formula, symmetry, system, experiment, functional, remark, result
La-Zn-Bi compound La6ZnBi2, "P-62m, no. 189", "(10-10)-oriented surface, t_film = 7.5 Å", -, HISS, doubtful: it includes the strain energy of another functional's geometry, surface formation energy 0.8 J/m²
Ir-Ga-Al compound Ir4Ga3Al, "P4/mmm, no. 123", "neutral aluminum-on-gallium antisite (site 1 of 2), periodic cell with 32 atoms", -, r²SCAN+SOC, -, density of states N(E) averaged over approximately E_F ± 0.4 eV 0.304 states/eV per atom
HfZrSSe3, -, "neutral vacancy on the zirconium sublattice in a sheet, periodic cell with 48 atoms", -, HISS, doubtful, ionization energy 6.7 eV
Y-Pd-Ag compound Y3Pd3Ag2, "P6_3/mcm, no. 193", "(10-11)-oriented surface, t_film = 6.6 Å", -, GGA-PBEsol, -, surface formation energy 1.4 J/m²
Nb-Ru-Fe compound NbRu2Fe, "P4/mmm, no. 123", "(110)-oriented surface, t_film = 4.4 Å", -, SevenNet-l3i5 (machine-learned potential), -, surface formation energy 1.7 J/m²
Ag3Al, C2/c, -, -, GGA-PBEsol, -, V/N 16 Å³ per atom
Zr-Rh-Ga compound Zr3RhGa5, "P-62m, no. 189", -, -, HSE, -, computed energy gap 0.0 eV
hafnium germanide (HfGe), "Fm-3m, no. 225", "(001)-oriented surface, t_film = 10.7 Å", "bulk HfGe (Pnma): band gap = 0 eV (metallic, no gap)", HSE, -, computed energy gap 0.0 eV
BaCoSeSO8, "Cm, no. 8", -, -, TM, -, power reflection coefficient at 589 nm 9.569 %; n at 589 nm 1.896; Im(ñ) at 589 nm 0.000; n at 193 nm 1.943; Im(ñ) at 193 nm 0.568
TlHfS2Cl, "P2_1/m, no. 11", -, -, HSE, -, E_form -1.5 eV/atom
Zr4Rh4Sb3As, "P-43m, no. 215", -, -, GAM, doubtful, static dielectric constant ε_0 23
InGa3Se3S, -, "zinc atom occupying a gallium lattice site (next to 1 In, 1 S and 2 Se) in a sheet, substitution level 1/12", -, HSE, doubtful, ionization energy 6.1 eV
HfAs, Cmcm, "(110) surface, 10.0 Å film", -, HSE, -, work function 4.4 eV
lanthanum nickel gallium silicide (La2Ni4GaSi3), "P-4m2, no. 115", "neutral gallium-on-nickel antisite (site 2 of 3), 30-atom host supercell, chemical potentials taken from the elemental phases", -, OFR2, doubtful: it includes the strain energy of another functional's geometry, formation enthalpy 0.2 eV
Si2CGe, "Cmm2, no. 35", "neutral vacancy on the carbon sublattice (site 2 of 2), 32-atom host supercell, chemical potentials taken from the elemental phases", -, GGA-PBEsol, -, formation enthalpy 1.2 eV
Y-Sc-Rh-Pt compound YScRhPt, "P4mm, no. 99", -, -, PET-OMAD-S (machine-learned potential), -, wavenumber of the lowest-lying optical phonon at the Brillouin zone centre (negative if imaginary) 88.43 cm-1
L12 trinickel aluminide, -, -, "ordered moment = 0.075 μB (cubic Cu3Au type (L1_2), for Ni, magnetisation)", HSE, -, density of states N(E) averaged over approximately E_F ± 0.4 eV 0.230 states/eV per atom; spin polarization P close to the Fermi level 0.71 %; largest single-site spin moment (m_max) 0.515 μB
La-Cu-Ga-Sn compound La2Cu4Ga3Sn, "C222, no. 21", "gold atom occupying a gallium lattice site (5-fold site), substitution level 1/9", -, N12, doubtful: it includes the strain energy of another functional's geometry, energy of substitution 0.5 eV
SrPtPoO6, "P312, no. 149", -, -, r²SCAN+D3(BJ), -, computed energy gap 1.3 eV
In-Al compound In2Al, "C2/c, no. 15", "(001)-oriented surface, t_film = 6.7 Å", -, HSE, -, computed energy gap 0.0 eV
palladium zirconium arsenide (PdZrAs2), "P4/nmm, no. 129", "(100)-oriented surface, t_film = 13.5 Å", -, MS-PBEl, -, work function 4.4 eV
BaO6Br2, "C2/c, no. 15", -, formation enthalpy = -752.7 kJ/mol (compiled standard thermochemical table), r²SCAN+rVV10, -, E_form -0.9 eV/atom
4H-tin disulfide, -, "manganese atom occupying a tin lattice site, substitution level 1/18", -, GGA-PBEsol, -, total magnetic moment per cell 3 μB; largest single-site spin moment (m_max) 3.270 μB
LaC8, P6/mmm, -, -, r²SCAN+SOC, -, computed energy gap 0.0 eV
gallium aluminum arsenide (Ga4AlAs5), "Imm2, no. 44", -, "Al0.2Ga0.8As (alloy, F-43m): band gap = 1.7 eV (film, host layers of quantum well solar cell)", HSE06@PBE, -, computed energy gap 1.5 eV
potassium tribromide (KBr3), "P-1, no. 2", "(001)-oriented surface, t_film = 14.0 Å", -, N12-SX, -, computed E_g^dir 3.015 eV
Pt-Cu compound Pt3Cu4, "I4/mmm, no. 139", "(100)-oriented surface, t_film = 6.8 Å", -, r²SCAN+SOC, -, density of states N(E) averaged over approximately E_F ± 0.2 eV 0.573 states/eV per atom
Mg-Ru-Ga compound MgRuGa, "I4mm, no. 107", "(110)-oriented surface, t_film = 9.0 Å", -, GGA-PBEsol, -, density of states N(E) averaged over approximately E_F ± 0.2 eV 0.738 states/eV per atom
Sr3GeN3, "R-3, no. 148", -, -, GLLB-SC, -, hole effective mass (harmonic mean over directions) 1.103 m₀
Mg-V-Rh compound Mg3VRh4, "R-3m, no. 166", "(10-10)-oriented surface, t_film = 5.0 Å", -, rev-vdW-DF2, -, work function 4.0 eV
RbSO2H, "C2/m, no. 12", "neutral vacancy on the oxygen sublattice (site 2 of 3), 40-atom host supercell, chemical potentials taken from the elemental phases", -, MACE-MPA-0 (machine-learned potential), -, formation enthalpy 3.0 eV
Sc-Pt-Zn compound Sc2Pt9Zn, "P4/mmm, no. 123", "neutral vacancy on the platinum sublattice (site 2 of 4), 24-atom host supercell, chemical potentials taken from the elemental phases", -, PET-OMat-S (machine-learned potential), -, formation enthalpy 1.7 eV